{"formula": "Ga4P2AsSb", "sg": "R3m", "xc": "MACE-MPA-0 (machine-learned potential)", "atomic volume [A^3/atom]": 23.6}
{"formula": "YNbO4", "sg": "P2_1, #4", "measured": "YNbO4 (C2/c): volume 12.22 Å³/atom (diffraction)", "xc": "PBE", "atomic volume [A^3/atom]": 12.3}
{"formula": "Mg3P2", "sg": "Pn-3m", "measured": "volume 20.75 Å³/atom (diffraction)", "xc": "r²SCAN", "atomic volume [A^3/atom]": 21.4}
{"formula": "K3TaO8", "sg": "I-42m, #121", "xc": "MACE-MPA-0 (machine-learned potential)", "atomic volume [A^3/atom]": 16.5}
{"formula": "LaAlTe3", "sg": "I-4m2, #119", "xc": "PBEsol", "atomic volume [A^3/atom]": 36.1}
{"formula": "SnSi3CGe3", "sg": "Cm, #8", "xc": "PBEsol", "atomic volume [A^3/atom]": 19.7}
{"formula": "ordered TaWS0.5Se3.5", "sg": "Pm, #6", "xc": "PBE+D3(BJ)", "atomic volume [A^3/atom]": 20.3}
{"formula": "CdTe", "measured": "volume 34.01 Å³/atom (diffraction)", "xc": "PET-OMAD-S (machine-learned potential)", "atomic volume [A^3/atom]": 34.3}
{"formula": "FeCoB2", "sg": "Pmc2_1, #26", "xc": "MACE-MPA-0 (machine-learned potential)", "atomic volume [A^3/atom]": 7.7}
{"formula": "InGaNAs", "sg": "P3m1, #156", "xc": "PBEsol", "atomic volume [A^3/atom]": 18.8}
{"formula": "ordered In0.25Al0.25Ga0.5As0.5Sb0.5", "sg": "Pm, #6", "xc": "LDA", "atomic volume [A^3/atom]": 26.3}
{"formula": "ordered Zr0.5Ti0.5PCl", "sg": "Pm, #6", "xc": "MACE-MPA-0+D3(BJ) (machine-learned potential)", "atomic volume [A^3/atom]": 23.1}
{"formula": "Cd3Se2Te", "sg": "P6_3mc, #186", "xc": "PBEsol", "atomic volume [A^3/atom]": 30.2}
{"formula": "Ti2VW3N6", "sg": "Imm2", "xc": "MACE-MPA-0 (machine-learned potential)", "atomic volume [A^3/atom]": 9.6}
{"formula": "AlGa2As3", "sg": "Cmc21", "xc": "PET-MAD-S 1.6+D3(BJ) (machine-learned potential)", "atomic volume [A^3/atom]": 22.5}
{"formula": "AgCd", "sg": "R-3m", "measured": "AgCd (Pm-3m): volume 18.46 Å³/atom (diffraction)", "xc": "PET-OMat-S (machine-learned potential)", "atomic volume [A^3/atom]": 19.5}
{"formula": "ordered Sn0.25Si0.75O2", "sg": "C2, #5", "xc": "PBEsol", "atomic volume [A^3/atom]": 15.6}
{"formula": "InSn", "sg": "Pm-3m, #221", "xc": "PBE+D3", "atomic volume [A^3/atom]": 27.3}
{"formula": "tetragonal SrTiO3", "sg": "I4/mcm", "measured": "volume 11.84 Å³/atom (diffraction)", "xc": "PET-OMat-S (machine-learned potential)", "atomic volume [A^3/atom]": 12.2}
{"formula": "In6SbAs2P3", "sg": "P31m, #157", "xc": "r2SCAN+rVV10", "atomic volume [A^3/atom]": 27.7}
{"formula": "MgWO4", "sg": "I4_1/amd, #141", "measured": "MgWO4 (P2/c): volume 10.98 Å³/atom (diffraction)", "xc": "PET-MAD-S 1.6 (machine-learned potential)", "atomic volume [A^3/atom]": 12.6}
{"formula": "L12 PtAu3", "xc": "EAM (force field)", "atomic volume [A^3/atom]": 16.4}
{"formula": "Nb4Ta2C3", "sg": "C2/m, #12", "xc": "r²SCAN", "atomic volume [A^3/atom]": 14.0}
{"formula": "Sc9B3In2Sn", "sg": "P-3m1", "xc": "PBEsol", "atomic volume [A^3/atom]": 19.8}
{"formula": "Sn2Si5C5", "sg": "Cm, #8", "xc": "r²SCAN", "atomic volume [A^3/atom]": 18.3}
{"formula": "FeCoB", "sg": "Pbcm", "xc": "MACE-MPA-0 (machine-learned potential)", "atomic volume [A^3/atom]": 8.8}
{"formula": "ordered Ga0.5Al0.5P0.5Sb0.5", "sg": "P222_1, #17", "xc": "PBEsol", "atomic volume [A^3/atom]": 24.3}
{"formula": "Hf3WO8", "sg": "P-4m2", "xc": "PBEsol", "atomic volume [A^3/atom]": 10.6}
{"formula": "chromatite (CaCrO4)", "measured": "volume 13.89 Å³/atom (diffraction)", "xc": "r²SCAN", "atomic volume [A^3/atom]": 13.6}
{"formula": "ordered MoS0.5Se1.5", "sg": "P2/m, #10", "xc": "PET-OMat-S+D3(BJ) (machine-learned potential)", "atomic volume [A^3/atom]": 19.2}
{"formula": "Cs4RbCa2As3", "sg": "I4/mmm, #139", "xc": "AM05", "atomic volume [A^3/atom]": 38.4}
{"formula": "chalcopyrite AgGaTe2", "measured": "volume 29.51 Å³/atom (diffraction)", "xc": "PBE+D3(BJ)", "atomic volume [A^3/atom]": 30.1}